DFT results

AcPdSn [P-6m2, no. 187] by r2SCAN => energy of formation -0.9 eV per atom
Bi(CO3)F [Fdd2] by HSE06, of the electrons alone, at long wavelengths => birefringence 0.211, refractive index 1.496
HfNbS4 [P2/m, no. 10] by r2SCAN => energy of formation -1.4 eV per atom
Na2Sm3Hg2Tl2 [I4/mmm, no. 139] by r2SCAN (remark: 4f moments left out; the magnetic order is undecided) => largest atomic moment 0.19 μB, magnetisation 0.05 T, size of the spin polarisation at Fermi level 11 %, lead of parallel spins over the best other order 14 meV per magnetic atom
rock-salt YS [Fm-3m] by PBEsol => resistivity at 300 K 19 μΩ cm
BaCd2P2 [P-3m1, no. 164] by HSE06 => theoretical least direct gap 1.54 eV [experiment: band gap 1.46 eV (powder, photoluminescence)]
ZrSnSe4 [Cmc21] by r2SCAN+rVV10 => energy of formation -1.0 eV per atom
Cs3MgI4Br [I4/mcm, no. 140] by r2SCAN+rVV10 => bulk modulus 12 GPa
Mg3ScPS3 [P4/mmm, no. 123] by HSE06 => volume 18 Å³ per atom
HfNCl [R-3m] by r2SCAN+D4 => mean electron mass 0.89 electron masses
ordered Mg0.4Zn0.6Pt [Cmmm, no. 65] by r2SCAN => resistivity at 300 K 4 μΩ cm
Cs2KBi [P6_3/mmc, no. 194], temperature: 600 by self-consistent phonons (a learned potential corrected by r2SCAN+rVV10, on DFT's structure as the potential relaxed it when warm) => temperature from which it is stable by SCPH in a potential corrected to r2SCAN 0.0 K, anharmonicity σ, without zero-point motion, at 600 K by SCPH in a potential corrected to r2SCAN 0.84
defect chalcopyrite HgAl2S4 by HSE06 => net moment 0.0 μB per atom
AgI (silver iodide) [Cmcm, no. 63] by r2SCAN, averaged at 300 K => mean hole mass 0.50 mₑ
Rb2PtH4 [I4/mmm, no. 139] by r2SCAN => net moment 0.0 μB per atom
NbO2Br (niobium dioxide bromide) [Ama2, no. 40] by HSE06 => theoretical least direct gap 2.82 eV